Computed values

We ran PBEsol+SOC on HgCd3S3Se (space group P3m1, #156) (remark: doubtful: the gap is so narrow that the bands may be inverted) and found that its electron band mass is 0.05 m₀.

We ran PBE on cubic SrTiO3 (space group Pm-3m) and found that its softest optical mode frequency at q = 0 (negative if unstable) is -123.9 1/cm and its orientationally averaged electronic relative permittivity εr,∞ is 6.198. In experiments on it, the electronic permittivity is 5.2 (perovskite).

We ran PBEsol on SnSeTe (space group P-6m2, #187) (remark: doubtful: it includes the strain energy of another functional's geometry) and found that its E_f is -0.08 eV atom⁻¹.

We ran PBEsol on TiVMoN3 (space group P3m1, #156) (4 GPa) and found that its mean atomic volume is 9.1 Å3/atom.

When CuAgGa2Se4 (space group I-4, #82) is calculated with PBEsol (remark: doubtful: the gap is so narrow that the bands may be crossed or inverted), the computed Eg (direct) is 0.080 eV.

When InAs (space group Pmmn, #59) is calculated with LDA (remark: doubtful: it includes the strain energy of another functional's geometry), the energy relative to zinc blende is 198.4 meV per atom.

When MgZn5S6 (space group P3m1) is calculated with PBE+D3, the computed bandgap is 2.16 eV.

When LiInSe2 (space group P-4m2, #115) is calculated with PBEsol, the K0 is 36 GPa.

When HfZrTaO6 (space group P-3m1, #164) (P-3m1 site ordering, fraction of unlike pairs = 0%) is calculated with PBE, the D(E) averaged from about 0.4 eV below to about 0.4 eV above EF is 0.171 states/eV per atom and the configurational energy (P3m1 ordering taken as zero) is -19.68 meV per atom.

When BiSbO4 (space group Cmmm) is calculated with r2SCAN, the mean atomic volume is 14.3 Å3/atom. When BiSbO4 (C2/c) is measured, the volume is 12.86 Å³/atom (293 K, diffraction).

When NiAl5 (space group P4/mmm, #123) is calculated with EAM (force field), the stiffness matrix element C44 is 36.40 GPa, the Voigt-Reuss-Hill Poisson ratio ν_VRH is 0.330, the polycrystalline longitudinal sound velocity is 6.001 km s⁻¹, the isotropic aggregate VS is 3.022 km s⁻¹ and the Debye temperature ΘD from the average sound velocity is 402.3 K.

We ran MS2 on NiSc (space group Pm-3m, #221) (-3% biaxial strain parallel to (001)) (remark: doubtful: the k-mesh, or the interpolation on it, may be too coarse) and found that its D(E) averaged from about 0.2 eV below to about 0.2 eV above EF is 0.649 states/eV per atom.